First-principles data

Compound, Symmetry, Case, experiment, Method, Remark, Result
Na2Mg2SbBi, P4mm, -, -, DFT (PBEsol), -, C13 14.75 GPa; C33 50.23 GPa; C44 11.90 GPa; ν (Hill average) 0.266; longitudinal sound speed in the polycrystalline material 3.347 km s⁻¹; shear sound speed (polycrystalline) 1.889 km s⁻¹
ordered Mg₀.₆Zn₀.₄O, "C2/m, no. 12", -, -, DFT (PBEsol), -, enthalpy of formation -2.21 eV/atom
AlCdGaSSe₃, "P1, no. 1", +2% (001) biaxial strain, -, DFT (PBEsol), -, cell volume per atom 24.9 Å^3/atom
Pb₅SrTe₆, "C2/m, no. 12", under 4.5 GPa pressure, -, DFT (r2SCAN), doubtful, average high-frequency dielectric constant 18.50; directionally averaged long-wavelength refractive index 4.301
CdPb3Se2STe, Cm, -, -, LAK, doubtful, mh* (harmonic average over directions) 0.636 m_0
ordered HgS₀.₆Se₀.₄, "R3m, no. 160", -, -, DFT (PBEsol), -, B0 56 GPa
CdO₃Si, "R3̄, no. 148", -, -, DFT-LDA, without LO-TO splitting, highest optical phonon frequency at Γ 788 cm^-1
AlCoMnTa, "F4̄3m, no. 216", under 3 GPa pressure, -, DFT (r2SCAN), -, min. optical phonon freq. at Γ (imag. as negative) 219.6 cm^-1; mean phonon thermal conductivity κph at a temperature of 300 K 28.68 W m-1 K-1; isotropic average of the lattice thermal conductivity tensor at room temperature in the absence of isotopic disorder 28.68 W m-1 K-1
NiTi₂W, "Fm3̄m, no. 225", -, -, PET-OMat-S (machine-learned potential), -, cell volume per atom 14.7 Å^3/atom
wurtzite CSi, -, [11̄00]–[112̄0] shear strain: +1.5%, "unstrained CSi (3C, F-43m): smallest direct gap = 6.0 eV (298 K)", GFN1-xTB (tight binding), -, calculated smallest valence-to-conduction band gap at the same k-point 4.179 eV
CdHg₂S₃TeZn, "Cm, no. 8", -, -, hybrid DFT (HSE06), -, enthalpy of formation -0.46 eV/atom
CuPdScY, "Amm2, no. 38", -, -, DFT-LDA, doubtful: it includes the strain energy of another functional's geometry, enthalpy of formation -0.54 eV/atom
Y6Pd2LiAg3, I4mm, -, -, GAM, -, D(E) averaged from about 0.4 eV below to about 0.4 eV above EF 0.971 states/eV per atom
Ga2AlPAs2, I-4m2, -, -, DFT-LDA, -, "C13 59.83 GPa; C33 123.2 GPa; C44 58.03 GPa; ν (Hill average) 0.262; hardness (Vickers, empirical estimate) 6.907 GPa; longitudinal sound speed in the polycrystalline material 5.645 km s⁻¹"
orthorhombic GaLaO₃, "Pnma, no. 62", -1.5% (001) biaxial strain, "GaLaO3 (Pnma): a = 5.492 Å (295 K, diffraction, on the paper's own axes); unstrained GaLaO3 (perovskite, Pnma): density = 7.208 g/cm³ (from unit-cell volume)", DFT (r2SCAN), -, cell length a 5.419 Å; lattice parameter b 7.665 Å; unit-cell edge length c 5.586 Å; density 7.346 g/cc; mean nearest-neighbor separation 2.053 Å; smallest first-neighbour distance of gallium 1.959 Å
ordered BeS₀.₅Se₀.₅, "I4̄2d, no. 122", [100] axis strained uniaxially by +1.6%, -, DFT (PBEsol), -, E(ε) − E(0) 1.341 meV per atom; stress along the uniaxial loading direction (positive for tension) 1.795 GPa
Rb2ZrCl2Br4, C2/m, -2% uniaxial strain along [010], -, hybrid DFT (HSE06), -, calculated VBM–CBM gap 3.99 eV
AlBN₂, "Cm, no. 8", -, -, SCAN+rVV10, -, calculated VBM–CBM gap 2.69 eV
BaSbY, "P4/nmm, no. 129", at the lattice parameters of BaCaSb, -, DFT (r2SCAN), -, D(E) averaged from about 0.2 eV below to about 0.2 eV above EF 1.427 states/eV per atom
fluorite-type CoSi2, Fm-3m, -, -, PBEsol+DMFT, -, maximum PM-phase persistent d-shell moment 0.056 Bohr magnetons; largest instantaneous d-electron local moment 1.274 Bohr magnetons; m*/m_band 1.109
Mg₂S₃TeZn₂, "R3m, no. 160", -, -, DFT-LDA, -, calculated smallest valence-to-conduction band gap at the same k-point 0.156 eV
GeLaRu, "P4/nmm, no. 129", -, -, r2SCAN+rVV10, -, enthalpy of formation -0.74 eV/atom
Ag₂CuNi₃O₆, "C2/m, no. 12", -, -, DFT-LDA, -, net magnetic moment μ 0.14 μ_B/atom
CoMo₄Nb₃, "P4/mmm, no. 123", -, -, r2SCAN+rVV10, -, net magnetic moment μ 0.25 μ_B/atom
AlW2C2, Immm, -, -, SevenNet-l3i5 (machine-learned potential), doubtful: it relaxed to a cell whose proportions differ from the given one's by over 8%, enthalpy of formation 0.13 eV/atom
AsMgMn₂N, "Cmcm, no. 63", -, -, SevenNet-l3i5 (machine-learned potential), without LO-TO splitting, highest optical phonon frequency at Γ 941 cm^-1
perovskite AlCTi₃, -, [110] axis strained uniaxially by +1.5%, -, HSEsol, -, min. optical phonon freq. at Γ (imag. as negative) 217.0 cm^-1
Al₄As₃Ga₂N₃, "P3m1, no. 156", -, -, vdW-DF2, -, D(E) averaged from about 0.4 eV below to about 0.4 eV above EF 0.097 states/eV per atom
Ga4P2AsSb, Pmm2, -, -, GFN1-xTB (tight binding), -, cell volume per atom 24.3 Å^3/atom
TaCo2Al, Fm-3m, -2.25% biaxial strain in the (001) plane, unstrained TaCo2Al (Fm-3m): saturation moment per atom = 0.375 μB, M06-SX, -, net magnetic moment μ 0.50 μ_B/atom
Se₃W, "Pm3̄m, no. 221", "(001) biaxial strain, ε∥ = +2.4%, ε⊥ = 0", -, r2SCAN+SOC, -, half-trace of the in-plane stress tensor (compression negative) 4.078 GPa
Fe7CoN2, I4/mmm, -, -, DFT (PBEsol), doubtful: two programs disagree under PBEsol, cell volume per atom 10.0 Å^3/atom